DFT results

| Compound | Space group | Functional | Remark | Static dielectric constant | experiment |
|---|---|---|---|---|---|
| Sc₃Ga₅O₁₂ | Ia3̄d | HSE06 hybrid DFT | - | 22.8 | - |
| pyrophanite (MnTiO₃) | R3̄ | r²SCAN+U, with HSE06's ε∞ | - | 21.2 | static permittivity = 20.4 (ceramic, at microwave frequency) |
| ilmenite-type MgMnO₃ | - | r²SCAN+U, with HSE06's ε∞ | - | 11.9 | - |
| LiSc(SeO₄)₂ | I4̄ | r2SCAN meta-GGA | - | 18.2 | - |
| SrNdCoO₄ | I4mm | r2SCAN meta-GGA | - | 17.7 | - |
| Hf₇SiO₁₆ | P1 | r2SCAN meta-GGA | - | 19.5 | - |
| CaGa4O7 | C2/c | r2SCAN meta-GGA | - | 10.0 | - |
| HfZrO4 | P21/c | HSE06 hybrid DFT | - | 28.2 | Hf0.5Zr0.5O2 (ferroelectric orthorhombic, Pca21): static permittivity = 40 (film, 10 nm, C-V measurement) |
| Ca₂Mn₃O₈ | C2/m | r²SCAN, with HSE06's ε∞ | - | 13.6 | - |
| AgCd₂InS₄ | Pmn2₁ | r2SCAN meta-GGA | - | 9.1 | - |
| sulvanite-type Cu3VTe4 | P-43m | r²SCAN+rVV10 | - | 11.4 | - |
| La₂MgO₂Se₂ | P4̄m2 | r2SCAN meta-GGA | - | 16.0 | - |
| As2O3 | P21 | r²SCAN+D4 | - | 7.0 | As2O3 (senarmontite type, Fd-3m): static permittivity = 3.3 |
| Y2Ge3O9 | P63/m | r2SCAN meta-GGA | - | 8.9 | - |
| Sr2PaO4 | Pbam | PBEsol+U | - | 14.4 | - |
| ZrW₂O₈ | C2/m | r2SCAN meta-GGA | relaxed again to a c axis 8% longer than its try's | 15.7 | - |
| huanzalaite (MgWO₄) | - | r2SCAN meta-GGA | - | 13.3 | static permittivity = 18 (298 K, component eps11, 5-500 kHz) |
| Mn₂GeO₄ | Pnma | r²SCAN+U, with HSE06's ε∞ | - | 10.0 | - |
| Ca₂₄Ru₅VO₃₆ | P3̄ | r²SCAN, with HSE06's ε∞ | - | 16.9 | - |
| Zr₃SnO₈ | P4̄3m | r2SCAN meta-GGA | - | 35.3 | - |
| Ca₂MoO₄ | Pbca | HSE06 hybrid DFT | - | 16.1 | - |
| GaTaO₄ | Pnc2 | r2SCAN meta-GGA | - | 23.3 | - |
| Cu3VO6 | Cmc21 | r²SCAN, with HSE06's ε∞ | - | 11.3 | - |
| Ca₄TbO(BO₃)₃ | Cm | r2SCAN meta-GGA | - | 10.2 | - |
| Ba2ZnTeO6 | Fm-3m | r2SCAN meta-GGA | - | 18.3 | - |
| Ca₂₃ZnSn₄O₃₂ | Cmmm | r²SCANh | - | 18.4 | - |
| Sb2Si3O9 | P63/m | r²SCAN+D4 | - | 7.4 | - |
| SmBiO4 | C2/c | r2SCAN meta-GGA | - | 17.7 | - |
| orthorhombic LaScO₃ | Pnma | HSE06 hybrid DFT | - | 28.3 | static permittivity = 30 (298 K) |
| Sc₂GeO₅ | C2/c | HSE06 hybrid DFT | - | 10.7 | - |
| GaNb₃O₉ | Pmc2₁ | r2SCAN meta-GGA | - | 34.2 | - |
| Ba2LaTaO6 | C2/m | HSE06 hybrid DFT | - | 40.7 | Ba(La0.5Ta0.5)O3 (alloy): static permittivity = 37 (ceramic, microwave) |